At the RPBE level, LiRhCdSn in F-43m, no. 216 shows a H adsorption energy (RPBE) of -0.09 eV.

At the r²SCAN level, the (103) face of Rh5Cu in P4/mmm, no. 123 shows a work function φ of 5.09 eV.

At the r²SCAN level, Fe3CuAl4 in P4/mmm, no. 123 shows an elastic shear modulus of 78 GPa and a Young's modulus of 196 GPa.

At the r2SCAN+U level, K3WO5 in P4/nmm, no. 129 shows a largest local moment of 0.92 Bohr magnetons, a saturation magnetisation μ_0M_s of 0.00 T and an energy advantage of parallel spin alignment over the best alternative arrangement of -3 meV per magnetic atom.

At the r2SCAN+U level, GdAlTiO5 in Pbam, no. 55 shows a cell volume per atom of 11.2 Å³/atom.

According to r²SCAN, La4Ti3O12 in P-1 has a cell volume per atom of 12.8 Å³/atom. In experiments on La4Ti3O12 (R-3), the volume is 12.33 Å³/atom (diffraction).

At the HSE06 level, ordered LaGa0.5Al0.5O3 in R-3, no. 148 shows a theoretical E_g (direct) of 5.96 eV, a theoretical band-gap energy (incl. SOC) of 5.89 eV, a D_calc of 6.92 g/cm³ and an energy above the convex hull of competing phases of 12 meV per atom.

According to r2SCAN+U, LaMoO5 in P-1 has a total magnetic moment per atom of 0.00 μB/atom.